trigonal O6SnTi2 in P-31m, gap: G0W0, wavelength: 800, thickness: 500 by G0W0 from r²SCAN → calculated band gap by G0W0 to which the spectrum is moved 3.65 eV
zinc-blende CdTe by G0W0 from r²SCAN → calculated band gap by G0W0 to which the spectrum is moved 1.78 eV, calculated band gap by G0W0 1.78 eV; vs expt.: band gap = 1.5 eV (sphalerite, at Γ)
trigonal CdMg4Te5 in P3m1 by G0W0 from r²SCAN → calculated band gap by G0W0 to which the spectrum is moved 3.00 eV, calculated band gap by G0W0 3.00 eV
monoclinic SeTe2Zn3 in Cc by G0W0 from r²SCAN → calculated band gap by G0W0 to which the spectrum is moved 2.47 eV, calculated band gap by G0W0 2.47 eV
tetragonal Cd2Hg2MgTe5 in I-4m2 by G0W0 from r²SCAN → calculated band gap by G0W0 to which the spectrum is moved 1.18 eV, calculated band gap by G0W0 1.18 eV
cubic antiperovskite Mg3NSb by G0W0 from r²SCAN → calculated band gap by G0W0 to which the spectrum is moved 1.76 eV, calculated band gap by G0W0 1.76 eV; vs expt.: Mg3NSb (Pm-3m): smallest direct gap = 1.3 eV (film, 295 K, optical absorption onset)